First-principles data

1. wurtzite gallium(III) phosphide in P63mc, under biaxial strain of +2% in the (0001) plane: GW (G0W0@PBE) calculated minimum vertical band gap 1.520 eV; vs experiment: GaP (P63mc): band gap = 2.19 eV (nanostructure, film, 10 K, photoluminescence excitation)
2. CaGe6N8 in Imm2: HSE06@PBE calculated minimum vertical band gap 4.537 eV
3. ScInO3 in R-3c: HSE03 calculated minimum vertical band gap 3.125 eV
4. Zr6TiGeO16 in C2, ε_biax = -3.6% in the (001) plane, all other strains zero: DFT-r2SCAN calculated minimum vertical band gap 4.188 eV
5. SnGeSi14 in P-42m: PBE0@PBE calculated minimum vertical band gap 1.453 eV
6. WMoS2Se2 in P-6m2, under biaxial strain of -1.5% in the (0001) plane: PBE+D3(BJ) calculated minimum vertical band gap 0.900 eV; vs experiment: WMoS2Se2 (alloy, P63/mmc): optical gap = 1.74 eV (nanostructure, UV-Vis absorbance)
7. RbKBi2O4 in C2: HSE06@PBE calculated minimum vertical band gap 3.051 eV
8. BaCa2Ti3O9 in Cmmm, at 4.5 GPa: DFT-PBE calculated minimum vertical band gap 2.100 eV